Calculated properties

With HISS, we obtain for cubic CO (No. 198) a computed smallest direct gap of 8.888 eV.
With rSCAN, we obtain for hexagonal NbGe (No. 194) an energy of formation of -0.1 eV per atom.
With DFT-PBEsol, we obtain for Hf4MoPd (P4/mmm) (on the lattice of Ti4MoPd) a density of states within about 0.2 eV of the Fermi level of 0.883 states/eV per atom, a Drude plasma energy (mean over directions) of 5.549 eV, a Drude plasma energy (in the basal plane) of 5.900 eV, a Drude plasma energy (along c) of 4.770 eV, a resistivity times mean free path, ρλ (mean over directions) of 7.790 10⁻¹⁶ Ω m² and a resistivity times mean free path, ρλ (in the basal plane) of 6.734 10⁻¹⁶ Ω m².
Calculations on monoclinic Nb2MgS6 (No. 12) with DFT-PBEsol yield a density of 2.971 g/cm³, a mean distance to the nearest neighbour of 2.294 Å, a lattice constant a of 12.01 Å, a lattice constant b of 4.366 Å, a lattice constant c of 8.714 Å and a β of the conventional cell of 100.0 °.
With N12-SX, we obtain for orthorhombic GeSi2 (No. 74) (at 4 GPa) a computed smallest direct gap of 1.635 eV.
Calculations on AlN (R3m) (at 2.5 GPa) with PET-MAD-S 1.6 (machine-learned potential) yield a mean lattice thermal conductivity at 300 K of 221.9 W/(m K), a lattice thermal conductivity across the c axis at 300 K of 245.6 W/(m K) and a mean lattice thermal conductivity at 300 K with a single isotope of each element of 222.1 W/(m K). In experiments on AlN (P63mc) at ambient pressure, the thermal conductivity is 316 W/(m K) (single crystal, 295 K). In experiments on AlN (phase not stated) at ambient pressure, the thermal conductivity is 266 W/(m K) (ceramic, 293 K, sintered with Y2O3 96 h at 1900 C, no grain boundary phase left, 0.04 wt% O, laser flash).
Calculations on rhombohedral RhAgS2 (No. 166) with SevenNet-l3i5 (machine-learned potential) yield a lowest optical phonon at the zone centre (negative if imaginary) of 52.75 cm⁻¹.
Calculations on tetragonal ZnNa2SiTe4 (No. 82) with evGW0@r2SCAN yield a computed smallest direct gap of 3.188 eV.
With HSEsol, we obtain for monoclinic LiS8 (No. 12) a computed band gap of 0.0 eV.
Calculations on Hf3TaAs (Pm-3m) with MACE-MPA-0 (machine-learned potential) (remark: without LO-TO splitting) yield a top optical phonon of 342 cm⁻¹.
Calculations on tetragonal ordered In0.8Ga0.2P0.8As0.2 (No. 119) with r2SCAN+D3(BJ)-ATM yield a mean electron mass of 0.07 electron masses.
With BEEF-vdW, we obtain for rhombohedral Zn3AgMg2 (No. 166) a density of states within about 0.4 eV of the Fermi level of 0.275 states/eV per atom.
Calculations on MnCoTe (F-43m) (+3% uniaxial strain along [111]) with DFT (r2SCAN) yield a lowest optical phonon at the zone centre (negative if imaginary) of 175.6 cm⁻¹.
With DFT (r2SCAN), we obtain for CsHgInCl6 (P312) a lowest optical phonon at the zone centre (negative if imaginary) of 37.43 cm⁻¹, a mean electronic relative permittivity of 2.732, a long-wavelength refractive index (mean over directions) of 1.653 and a birefringence (extraordinary less ordinary index) of -0.132.
Calculations on cubic AlPt2V (No. 225) with LDA (VWN) yield a density of states within about 0.2 eV of the Fermi level of 1.248 states/eV per atom, a mean Fermi velocity of 2.558 10⁵ m/s, a spin polarisation near the Fermi level of 43.94 % and a largest spin moment on one atom of 1.273 μB.
With PBEsol+SOC, we obtain for cubic Zn2AgLa (No. 216) an energy of formation of -0.2 eV per atom.